DFT results

Compound  Symmetry  Case  experiment  Method  Remark  Result
ordered Hg$_{0.5}$Zn$_{0.5}$Te  P3m1, trigonal  (11-20)-oriented surface, 9.0 Å thick layer  -  SevenNet-l3i5 (machine-learned potential)  -  surface energy 0.1 J/m²
GeSe$_2$  -  (110) film, around 7 Å in thickness  -  r2SCAN  doubtful  density of states at the Fermi level 0.339 states/eV per atom
RuNi  P4/mmm  (110) surface, 16.5 Å film  -  PBE  -  mean distance to the nearest neighbour 2.557 Å; distance between the film's outermost nuclei 14.55 Å; shortest distance between two atoms 2.505 Å
ordered Mg$_{0.5}$Zn$_{0.5}$O  Pmn2$_1$, orthorhombic  Ni$_{\mathrm{Zn}}$ defect, substitution level 1/8  Mg0.5Zn0.5O (alloy): band gap 4.5 eV (film, metastable solid solution)  PBE  -  calculated widest gap near the Fermi level 0.601 eV
Al$_4$Ni$_3$  C2/m, monoclinic  -  -  EAM (force field)  -  bulk modulus 135 GPa
Ge$_5$C  P3m1, trigonal  -  -  r2SCAN  -  density of states within about 0.2 eV of the Fermi level 0.072 states/eV per atom
A15 Cr$_3$Si  -  neutral Si$_{\mathrm{Cr}}$ defect, 32-atom host supercell  -  LDA  -  density of states within about 0.4 eV of the Fermi level 0.693 states/eV per atom
ordered GaSe$_{0.5}$S$_{0.5}$  P-6m2, hexagonal  Sn$_{\mathrm{Ga}}$ defect (next to 1 Ga and 3 Se), substitution level 1/16  -  PBE+D3(BJ)  doubtful: the moment doesn't fit the electron count, so bands are partly filled on this k-mesh  net spin moment of the cell 0.541 μB; largest spin moment on one atom 0.030 μB
ZrSrTe$_6$  Amm2, orthorhombic  -  -  PBE+D3(BJ)  -  lattice constant a 4.288 Å; lattice constant b 4.288 Å; lattice constant c 25.26 Å; density 6.753 g/cm³; mean distance to the nearest neighbour 3.063 Å; mean spacing of the layers 12.63 Å
GaInSSe  R3m, rhombohedral  sheet, 1L nanosheet  -  PBE+D3(BJ)  doubtful  ionization energy 6.4 eV
Ga2AlN3  P3m1  -  Ga2AlN3 (alloy, P63mc): band gap 4.09 eV (film, photoluminescence peak)  HSE06@PBE  -  calculated widest gap near the Fermi level 3.770 eV; calculated gap between filled and empty levels 3.770 eV
tungstenite (WS$_2$)  P6$_3$/mmc, hexagonal  sheet, layer count 3  WS2 (R3m): electron affinity 3.62 eV (film, 1 layer, inverse photoemission with UPS)  rev-vdW-DF2  -  electron affinity 4.2 eV
Ag$_2$InMg$_3$Sr$_2$  I4mm, tetragonal  -  -  PBEsol  -  volume 25 Å³ per atom
VSi$_2$  P3$_1$12, trigonal  -  -  LDA  -  density of states within about 0.4 eV of the Fermi level 0.467 states/eV per atom
NbTiGe$_4$  F222, orthorhombic  (110)-oriented surface, 8.7 Å thick layer  -  MACE-MPA-0 (machine-learned potential)  -  surface energy 1.8 J/m²
AlYN$_2$  R3m, rhombohedral  (11-20)-oriented surface, 6.8 Å thick layer  -  LDA  -  calculated smallest direct gap 1.433 eV